Computed values

compound & space group & case & expt. & theory & remark & computed smallest direct gap [eV] \\
\hline
NaAg₂AlCl₆ & R3, #146 & - & - & GW (G₀W₀@r²SCAN) & - & 5.139 \\
rhombohedral Bi₂Te₃ & - & - & smallest direct gap 0.18 eV & HSE06+D3(BJ) & - & 0.851 \\
Pd₂Cl₅F₃ & Cm, #8 & -2.4% biaxial strain in the (001) plane & - & PBE0 & - & 2.059 \\
KNa₂PO₃S & Cm, #8 & -1% biaxial strain in the (001) plane & - & DD-RSH-CAM & - & 7.775 \\
CsK3Te2 & P-4m2 & - & - & r²SCAN+D3(BJ) & - & 2.427 \\
KNaCdS2 & I-4m2 & - & - & GGA-PBEsol & - & 1.403 \\
AuGaTe₂ & P1, #1 & - & - & HSE06+D3(BJ) & doubtful & 0.974 \\
CaHg₂Zn₂Se₅ & I4̄m2, #119 & - & - & GW (G₀W₀@r²SCAN) & - & 1.371 \\
ilmenite ZnSnO₃ & - & - & band gap 3.7 eV (powder, optical absorption) & LDA & - & 1.642 \\
SrZnWO₅ & C2/c, #15 & - & - & HSE & - & 4.083 \\
HfTa₂WO₁₀ & P4mm, #99 & - & - & HSE & - & 3.259 \\
Ca₂MgSbAs & Cmc2₁, #36 & - & - & LDA & - & 0.734 \\